DFT results

L10 NiCu (P4/mmm) | GGA-PBE | V/N: 11.3 Å³/atom
Pb5SSeTe3 (I4mm), uniaxial strain ε = -0.8% along [001] | GGA-PBE | theoretical bandgap energy: 0.49 eV
CuAu-ordered GaAlAs2 (P-4m2), -3% uniaxial strain along [100] | r²SCAN+D4 | V/N: 22.2 Å³/atom
ordered Mg0.5Zn0.5O (P-4m2), (001) in-plane biaxial strain of +2.4%, no out-of-plane cell relaxation | GW (G0W0@PBE) | theoretical minimum direct band gap: 3.347 eV; vs measured: Mg0.5Zn0.5O (alloy, P63mc): band gap 4.5 eV (film)
ordered GaP0.25As0.75 (P3m1) | HSE06@PBE | theoretical minimum direct band gap: 1.176 eV; vs measured: GaP0.25As0.75 (alloy, F-43m): band gap 1.72 eV (film, photoluminescence)
Ti2MoIrSi4 (Pm), -4.5% (001) biaxial strain | GGA-PBE | strain energy Es: 42.17 meV atom⁻¹ | average in-plane stress (tensile positive): -10.34 GPa
Cd4SSeTe2 (Pm), at 1.5 GPa | PW91 (remark: doubtful) | hole conductivity effective mass (directional harmonic mean): 0.450 mₑ
Mn2Fe2PtNi5 (P4mm), uniaxial strain ε = -0.5% along [001] | PET-OMat-S (machine-learned potential) | V/N: 12.1 Å³/atom
SnCd3Se2Te2 (C2/m), same cell size and shape as SnGe3Se2Te2 | r²SCAN | theoretical bandgap energy: 0.00 eV
Y2ScGaN4 (P2/m) | GGA-PBEsol | B0: 178 GPa
GaAlAsSb (Pmm2), (001) in-plane biaxial strain of -3%, no out-of-plane cell relaxation | DFT-LDA | softest optical mode frequency at q = 0 (negative if unstable): 54.76 cm-1
Sb2Si2O7 (Fd-3m) | GGA-PBEsol | V/N: 10.5 Å³/atom
theta-alumina | DFT-LDA | lattice parameter along the a axis: 11.71 Å | unit cell dimension b: 2.900 Å | c-axis length: 5.600 Å | mass density: 3.673 g/cm3 | average nearest-neighbor distance: 1.780 Å | conventional-cell β: 104.1 degrees; vs measured: a = 11.854, b = 2.904, c = 5.622 Å (neutron powder diffraction, on the paper's own axes), density 3.6 g/cm³ (θ, approximate value)
LiInCo2O4 (C2/m) | RPBE | DOS within ~0.2 eV of EF: 0.327 states/eV per atom | spin polarization around the Fermi energy: -98.83 % | maximum spin magnetic moment on a single atom: 2.545 Bohr magnetons
cubic strontium zirconate (Pm-3m) | GGA-PBE | softest optical mode frequency at q = 0 (negative if unstable): -74.03 cm-1 | orientationally averaged electronic relative permittivity εr,∞: 4.571 | long-wavelength refractive index n∞ averaged over polarisation directions: 2.138 | extraordinary minus ordinary refractive index: 0.000
SiO2 (Fd-3m) | GGA-PBEsol (remark: doubtful) | hole conductivity effective mass (directional harmonic mean): 1.547 mₑ
LuBa2Cu3O6 (P4/mmm), uniaxial strain ε = +0.8% along [001] | r²SCAN | V/N: 14.7 Å³/atom; vs measured: unstrained LuBa2Cu3O6 (P4/mmm): volume 14.55 Å³/atom (diffraction)
ordered GaP0.5As0.5 (Cm) | r²SCAN | mass density: 4.750 g/cm3 | average nearest-neighbor distance: 2.391 Å | lattice parameter along the a axis: 17.11 Å | unit cell dimension b: 3.931 Å | c-axis length: 7.864 Å | conventional-cell β: 103.3 degrees
MoC2 (P6222) | PET-OMat-S (machine-learned potential) | V/N: 8.8 Å³/atom
zinc manganite (Imma) | PET-OMat-S (machine-learned potential) | V/N: 11.3 Å³/atom; vs measured: ZnMn2O4 (I41/amd): volume 10.80 Å³/atom (diffraction)
InMn7O12 (C2/m) | PBE+U | lattice parameter along the a axis: 10.43 Å | unit cell dimension b: 7.708 Å | c-axis length: 7.433 Å | conventional-cell β: 134.1 degrees
Sc4In3N7 (R3m) | WC | V/N: 11.9 Å³/atom
Cd2Zn3S4Se (R3m), -1.2% biaxial strain in the (0001) plane | Stillinger-Weber (force field) | strain energy Es: 2.891 meV atom⁻¹ | average in-plane stress (tensile positive): -1.755 GPa
FeCr2S2Se2 (C2/m), (001) in-plane biaxial strain of +1.6%, no out-of-plane cell relaxation | MACE-MPA-0 (machine-learned potential) | strain energy Es: 3.249 meV atom⁻¹ | average in-plane stress (tensile positive): 1.838 GPa